Simulation summary

As measured, RuAl (Pm-3m) has a melting point of 2306 K.
Task: estimate the r2SCAN result for CsCl-type ruthenium aluminide.
Answer: density of states within about 0.2 eV of the Fermi level 0.762 states/eV per atom, mean Fermi velocity 5.770 10⁵ m/s and melting point 2647 K

Q: What does optB88-vdW give for CrTaN2 (P4/mmm, No. 123) (remark: doubtful)?
A: The mean Fermi velocity is 5.878 10⁵ m/s.

Q: What does PBEsol give for MoNb5N6 (P-6m2, No. 187) (ε_biax = +1.6% in the (0001) plane, all other strains zero)?
A: The density of states within about 0.4 eV of the Fermi level is 0.198 states/eV per atom, the energy relative to the unstrained cell is 13.02 meV/atom and the mean in-plane stress, positive in tension is 12.30 GPa.

Task: estimate the SCAN result for an isolated sheet of ordered Sn0.5Ge0.5HfO3 (remark: doubtful).
Answer: electron affinity 2.7 eV

Q: What does PBEsol give for TaNb2Ru9 (P-3m1)?
A: The volume is 14 Å³/atom.

Q: What does LDA give for WSiAs (P4/nmm, No. 129)?
A: The density of states within about 0.2 eV of the Fermi level is 0.509 states/eV per atom.

Experiment gives unstrained LiNbO3 (R3c) a volume of 10.61 Å³/atom (293 K, diffraction).
Task: estimate the CHGNet 0.3.0+D3(BJ) (machine-learned potential) result for lithium niobate (LiNbO3) (C2/m, No. 12) (-0.5% uniaxial strain parallel to [010]).
Answer: volume 12 Å³/atom

Task: estimate the SevenNet-0 (machine-learned potential) result for Al2Ni (P-3m1, No. 164) (ε_biax = +1.5% in the (0001) plane, all other strains zero).
Answer: lowest optical phonon at the zone centre (negative if imaginary) 156.6 cm⁻¹

Task: estimate the r2SCAN+rVV10 result for NbWSe2Te2 (P3m1) (+1.5% biaxial strain in the (0001) plane).
Answer: density of states within about 0.2 eV of the Fermi level 0.528 states/eV per atom

Q: What does CHGNet 0.3.0 (machine-learned potential) give for cadmium indium selenide (CdIn2Se4) (P-42m, No. 111) (-2.4% uniaxial strain parallel to [100])?
A: The volume is 31 Å³/atom.

Q: What does PBE give for GeBiGaSe4 (I-4m2)?
A: The volume is 25 Å³/atom.

Q: What does LAK give for W3MoS12 (P4/mmm) (remark: doubtful)?
A: The density of states within about 0.4 eV of the Fermi level is 0.555 states/eV per atom.

Task: estimate the PBE result for 4H-silicon carbide (ε_biax = +3% in the (0001) plane, all other strains zero).
Answer: mean distance to the nearest neighbour 1.914 Å, shortest distance from C to its first shell of neighbours 1.910 Å and longest distance from C to its first shell of neighbours 1.942 Å

Task: estimate the PBE result for ordered Sn0.75Si0.25C (P-43m, No. 215).
Answer: hole mass (harmonic mean over directions) 0.505 m_e

In the lab, Fe (Im-3m) shows an ordered moment of 2.175 μB (α, for Fe, 300 K, spin moment).
Task: estimate the PBEsol result for bcc iron.
Answer: density of states within about 0.2 eV of the Fermi level 0.915 states/eV per atom, mean Fermi velocity 4.155 10⁵ m/s, spin polarisation near the Fermi level 47.52 % and largest spin moment on one atom 2.130 μB

Q: What does PBEsol+D3(BJ) give for Si2N2O (Cmc21)?
A: The hole mass (harmonic mean over directions) is 2.772 m_e.